Calculated properties

r2SCAN gives monoclinic Ba<sub>3</sub>Ge<sub>2</sub>Zn<sub>2</sub> (space group C2/m) a V/N of 31.2 Å^3/atom.

Experiment gives GaPO4 (P3121) a volume of 12.74 Å³/atom (293 K, diffraction). r2SCAN gives monoclinic gallium(III) phosphate (space group P2<sub>1</sub>) a V/N of 15.0 Å^3/atom.

r2SCAN gives monoclinic Rh<sub>4</sub>Sn<sub>3</sub>Te (space group Pm) a V/N of 18.6 Å^3/atom.

r2SCAN gives cubic Co<sub>3</sub>Fe<sub>5</sub> (space group Im-3m) a V/N of 11.4 Å^3/atom.

r2SCAN predicts that tetragonal Fe<sub>2</sub>Ga<sub>2</sub>IrRuTi<sub>2</sub> (space group P-4m2) has a V/N of 13.3 Å^3/atom.

r2SCAN predicts that tetragonal Cu<sub>2</sub>Zr<sub>3</sub> (space group P4/mmm) has a V/N of 18.5 Å^3/atom.

r2SCAN gives tetragonal NiPdZn<sub>5</sub> (space group P4/mmm) a V/N of 14.2 Å^3/atom.

r²SCAN+rVV10 predicts that triclinic Cl<sub>8</sub>RuS<sub>3</sub> (space group P-1) has a V/N of 24.3 Å^3/atom.

r²SCAN+rVV10 gives trigonal I<sub>7</sub>La<sub>3</sub>S (space group P3m1) a V/N of 44.5 Å^3/atom.

r2SCAN predicts that rhombohedral CaCs<sub>2</sub>F<sub>12</sub>Pd<sub>3</sub> (space group R-3m) has a V/N of 18.0 Å^3/atom.

r2SCAN predicts that tetragonal MoPd<sub>6</sub>Sn (space group P4/mmm) has a V/N of 15.5 Å^3/atom.

r2SCAN predicts that orthorhombic Ag<sub>4</sub>BrF<sub>3</sub> (space group Cmmm) has a V/N of 16.8 Å^3/atom.

r²SCAN+U gives monoclinic ZnFeSiO<sub>4</sub>·H<sub>2</sub>O (space group Cc) a V/N of 9.7 Å^3/atom.

r²SCAN+U gives monoclinic Co<sub>2</sub>F<sub>7</sub>Li<sub>4</sub>O (space group Pc) a V/N of 10.2 Å^3/atom.

r2SCAN gives orthorhombic C<sub>3</sub>HfTi<sub>2</sub> (space group Immm) a V/N of 11.0 Å^3/atom.

When Pu2Te4O11Cl2 (P-1) is measured, the volume is 18.07 Å³/atom (100 K, diffraction). r2SCAN predicts that Pu2Te4O11Cl2 (space group P-1) has a V/N of 18.6 Å^3/atom.